DFT results

As measured, bulk InGaZnO4 (R-3m) has a band gap of 3.27 eV (powder, optical gap). HSE06+D3(BJ) predicts that an indium gallium zinc oxide(11-20) slab [R3m] (4.9 Å film) (remark: doubtful: the cells may differ in a second way, such as a distortion that only some of them made, so their differences needn't come from the stated change) has a theoretical band-gap energy of 2.63 eV.